Calculated properties

Compound, Space group, Theory, Remark, Theoretical energy band gap [eV], observed
orthorhombic yttrium iridium germanide YIrGe2, "Immm, #71", r2SCAN meta-GGA, -, 0.00, -
orthorhombic beryllium scandium aluminum oxide BeScAlO4, "Pnma, #62", r2SCAN meta-GGA, -, 5.33, -
orthorhombic lanthanum telluride LaTe3, "Cmcm, #63", rev-vdW-DF2, -, 0.00, "band gap 0 eV (a metal, no gap)"
monoclinic Nb2MoO6(SeO3)2, "C2, #5", HSE06+D3, -, 3.33, -
trigonal BaInSiH, "P3m1, #156", HSE06 hybrid DFT, -, 1.00, -
NdCuSi, I41md, DFT (PBEsol), 4f levels left out, 0.00, -
monoclinic Li2GeO3, "C2/m, #12", PBE0, -, 7.25, "Li2GeO3 (phase not stated): optical gap 6.0 eV (approximate value, photoluminescence)"
NaLuO2, C2/m, HSE06 hybrid DFT, -, 5.64, -
brucite Mg(OH)2, "P-3m1, #164", DD-r2SCANH, -, 8.93, -
Li3BN2, P42/mnm, HSE06 hybrid DFT, -, 4.69, -
monoclinic zirconium tin oxide ZrSn3O8, "P2, #3", an optimally tuned hybrid with spin-orbit coupling, -, 4.86, -
cubic silver aluminum selenide AgAl5Se8, "F-43m, #216", HSE06 hybrid DFT, -, 1.39, -
cubic Cs2SnBr6, -, HSE06 hybrid DFT, -, 2.20, -
cubic cesium rubidium hydride CsRbH2, "Fm-3m, #225", HSE06 hybrid DFT, -, 3.41, -
hexagonal Al2(SeO3)3, "P6_3/m, #176", HSE06 hybrid DFT, -, 6.37, -
orthorhombic sodium cadmium chloride Na2CdCl4, "Pbam, #55", DD-RSH-CAM with spin-orbit coupling, -, 7.24, -
hexagonal zirconium technetium phosphide ZrTcP, "P-62m, #189", r2SCAN meta-GGA, -, 0.00, -
W2O2Se5, C2/c, HSE06 hybrid DFT, -, 1.76, -
cubic cesium potassium iodide CsKI2, "Fm-3m, #225", r2SCAN+rVV10, -, 4.24, -
BaYCuTe3, Cmcm, an optimally tuned hybrid with spin-orbit coupling, -, 1.26, -
rhombohedral Ce-Co-In compound CeCo4In, "R3m, #160", r2SCAN meta-GGA, -, 0.00, -
ilmenite-type TlSbO3, -, an optimally tuned hybrid with spin-orbit coupling, -, 4.26, -
cubic sodium nickel hydride Na2NiH6, "Fm-3m, #225", r2SCAN meta-GGA, -, 3.43, -
Ba3CaTb8Pd4O20, Pnc2, r2SCAN meta-GGA, 4f levels left out, 2.58, -